Simulation summary

Formula, Space group, Case, Functional, Remark, Result, expt.
zinc blende BP, "F-43m, #216", -, revPBE, -, volume 11.9 Å³/atom, volume = 11.68 Å³/atom (diffraction)
L21 Pd2TiIn, -, -, LAK, -, formation energy per atom -0.50 eV atom⁻¹, -
wurtzite AlN, P63mc, -, HSE06+D3, -, calculated energy gap 5.83 eV, band gap = 6.3 eV (hexagonal)
monoclinic Co1 Li3 Mn1 Ni1 O6, "C2, #5", -, B3LYP, -, calculated Eg (direct) 3.74 eV, -
L10 TiRh, -, -, revPBE+D3, -, formation energy per atom -0.77 eV atom⁻¹, "TiRh (phase not stated): formation enthalpy = -143 kJ/mol (calorimetry at 1400 K, high-temperature mixing calorimetry)"
hP12-WB2, "P6_3/mmc, #194", -, r2SCAN+rVV10, -, formation energy per atom -0.34 eV atom⁻¹, -
rhombohedral Bi2Te3, R-3m, on the r2SCAN+rVV10 structure, "G0W0 and the Wannier-Mott model, for the lowest exciton, which may be dark or indirect", with the binding by the Wannier–Mott model, calculated Eg^opt 0.88 eV, band gap = 0.15 eV (300 K)
tetragonal O4 P1 Tm1, "I4_1/amd, #141", -, B3LYP, -, volume 11.8 Å³/atom, volume = 11.62 Å³/atom (diffraction)